Simulation summary

[PBEsol] MnRu3 (P4/mmm, #123) (remark: doubtful): mean atomic volume = 12.7 Å^3/atom
[r2SCAN] TeMoO6 (Pm, #6): computed bandgap = 0.00 eV
[PET-OMat-S (machine-learned potential)] WAs2 (C2/m, #12), -2.4% biaxial strain parallel to (010), zero out-of-plane strain: strain energy = 23.55 meV/atom, mean in-plane normal stress in the tension-positive convention = -9.722 GPa
[r2SCAN] VPt2Si3 (Pmc21, #26), biaxial ε∥ = +1.2%, (001) plane: mean atomic volume = 14.5 Å^3/atom
[r2SCAN+D3(BJ)] SnReS2Te2 (Pmn21, #31): ΔHf = -0.16 eV atom⁻¹
[LAK] PbHfNSb (P3m1, #156): electronic density of states near the Fermi level (within about 0.2 eV) = 0.398 states/eV per atom, average Fermi velocity = 8.725 10⁵ m/s
[HSE06@PBE] Ga2TeSe (R3m, #160): computed bandgap = 0.74 eV; vs lab value: GaTe0.5Se0.5 (alloy, monoclinic, C2/m): band gap = 1.8 eV (nanostructure, photoluminescence)
[LDA] YAlO3 (R-3c, #167), biaxial ε∥ = -2%, (0001) plane: strain energy = 13.21 meV/atom, mean in-plane normal stress in the tension-positive convention = -11.18 GPa